DFT (r2SCAN) predicts that the (101) surface of Ti5Sb3 (I4/mcm) (9.6 Å film) has a density of states within about 0.2 eV of the Fermi level of 0.902 states/eV per atom.
MACE-MPA-0+D3(BJ) (machine-learned potential) predicts that a 2D sheet of HfPt4S4Se6 (Cm) (2-layer) has a cleavage energy of 0.62 J/m2.
HISS predicts that a Ti(Ta)[0] center in Ti3TaC2 (P6_3/mmc) (48-atom simulation cell) has a density of states within about 0.4 eV of the Fermi level of 0.436 states/eV per atom.
DFT-PBEsol predicts that TaW2Re4 (I4mm) has a density of states within about 0.4 eV of the Fermi level of 0.787 states/eV per atom.
hybrid DFT (HSE06) predicts that SrMg2O3 (Immm) has a calculated smallest direct gap of 4.994 eV.
r2SCAN+SOC gives Ca6PdAu5 (Cmmm) a density of states within about 0.4 eV of the Fermi level of 0.521 states/eV per atom.
DFT (r2SCAN) gives a (001) slab of Hf2Zr3C2N3 (I4/mmm) (film 11.4 angstroms in thickness) a mean distance to the nearest neighbour of 2.215 Å, a distance between the film's outermost nuclei of 9.198 Å and a shortest distance between two atoms of 2.135 Å.
DFT (r2SCAN) gives a Ga(Co) center in MgTl2CoF6 (Fm-3m) (sublattice concentration 1/4) a density of states within about 0.4 eV of the Fermi level of 0.253 states/eV per atom, a spin polarisation near the Fermi level of -100 %, a net spin moment of the cell of 8 μB and a largest spin moment on one atom of 2.463 μB.
mBEEF predicts that Sc2RuAl3 (P63/mmc) has a calculated band gap of 0.00 eV.
DSH predicts that a V(S)[0] center (site 2 of 3) in CsGaS3 (P2_1/c) (40-atom simulation cell) has a calculated widest gap near the Fermi level of 5.066 eV and a calculated gap between filled and empty levels of 5.066 eV. Experiment gives undoped CsGaS3 (P21/c) a band gap of 2.78 eV (powder, optical absorption edge).
DFT-PBEsol predicts that Sr3Al2SnGe (Imm2) has a formation energy of -0.52 eV/atom.
DFT-PBEsol predicts that MnRhCoGa (F-43m) has a lattice constant a of 5.821 Å, a density of 9.650 g/cm³, a mean distance to the nearest neighbour of 2.520 Å and a shortest distance between two atoms of 2.520 Å.
DFT (r2SCAN) gives a (100) slab of PdGeBi (C2/m) (film 13.1 angstroms in thickness) a work function of 4.22 eV.
PET-OMat-S (machine-learned potential) predicts that KSrRhH6 (F-43m) has a shear modulus (Hill average) of 17.25 GPa, a Young's modulus (Hill average) of 43.87 GPa, an elastic constant C11 of 57.18 GPa, an elastic constant C12 of 19.44 GPa, an elastic constant C44 of 16.25 GPa and a Poisson's ratio (Hill average) of 0.272.
DFT-PBEsol gives a Ti(Bi) center in Na2TaBiO6 (R3) (sublattice concentration 1/4) a calculated widest gap near the Fermi level of 0.932 eV and a calculated gap between filled and empty levels of 0.000 eV.
HSE06+D3 gives a 2D sheet of WSTe (R3m) (4-layer) a calculated smallest direct gap of 2.021 eV.
DFT-PBEsol gives a (100) slab of CuBiSF2 (Cmcm) (film 7.7 angstroms in thickness) a surface energy of 0.29 J/m2.
DFT (r2SCAN) gives TlCdBr3 (Pnma) a volume of 30.6 Å³/atom. When it is measured, the volume is 29.86 Å³/atom (diffraction).
HISS gives Ca3Ta3WN7Cl (Cm) (closely spaced dopants) a density of states within about 0.4 eV of the Fermi level of 0.253 states/eV per atom.
DFT (r2SCAN) gives a (11-20) slab of molybdenum monoarsenide (P-6m2) (film 6.6 angstroms in thickness) a density of states within about 0.2 eV of the Fermi level of 0.857 states/eV per atom.
hybrid DFT (HSE06) predicts that a (010)-cut slab of Sc2ZrNiAu2Al3 (~12 Å slab cut parallel to {10-10} of the hexagonal parent structure, with Cu occupying the outermost Au sites) has a calculated band gap of 0.00 eV.
DFT (r2SCAN) gives a Zr(Ti) center (next to 6 N) in Ti8Si2C3N3 (P-3m1) (4.17% Zr-doped) a lattice constant a of 3.042 Å, a lattice constant c of 22.64 Å, a mean distance from the doped site to its 6 nearest neighbours of 2.207 Å and a change in volume per atom of 1.207 %.
hybrid DFT (HSE06) gives Ti3Nb3Ge4 (Amm2) a density of states within about 0.4 eV of the Fermi level of 0.299 states/eV per atom.
DFT-PBEsol predicts that a (11-20) slab of BaCeN2 (P6_3/mmc) (film 3.6 angstroms in thickness) has a surface energy of 0.56 J/m2.
DFT (r2SCAN) predicts that a C(N)[0] center in a sheet of NiCuC4N4 (20-atom host supercell, chemical potentials taken from the elemental phases) (remark: doubtful: it includes the strain energy of another functional's geometry) has a formation energy of 4.02 eV.
DFT-PBEsol gives a Cl(S) center (next to 1 Bi and 2 In) in Bi2InS4I (C2/m) (sublattice concentration 1/24) a calculated widest gap near the Fermi level of 1.367 eV and a calculated gap between filled and empty levels of 0.000 eV.
MACE-MPA-0 (machine-learned potential) gives Ir7Rh3 (C2/m) a shear modulus (Hill average) of 208.7 GPa, a Young's modulus (Hill average) of 532.8 GPa, a Poisson's ratio (Hill average) of 0.277, a longitudinal speed of sound in a polycrystal of 5.925 km/s, a transverse speed of sound in a polycrystal of 3.292 km/s and an elastic Debye temperature of 450.1 K.
r2SCAN+rVV10 predicts that a (001) slab of Ni2AuCu8 (C2/m) (film 11.0 angstroms in thickness) has a density of states within about 0.2 eV of the Fermi level of 0.451 states/eV per atom.
DFT (r2SCAN) predicts that the (11-20) surface of B2PSb (R3m) (10.4 Å film) has a surface energy of 1.16 J/m2.
LDA+SOC gives the (110) surface of Cs2NaScH6 (Fm-3m) (9.4 Å film) a calculated smallest direct gap of 2.358 eV.
rVV10 predicts that Sn2HfSiO6 (R3) has an electron effective mass of 0.97 m_e.
SevenNet-l3i5 (machine-learned potential) gives P substituting for O (next to 2 Ca, 1 La and 1 Nb) in Ca2LaNbO6 (R3) (1 in 18) a substitution energy of 5.45 eV.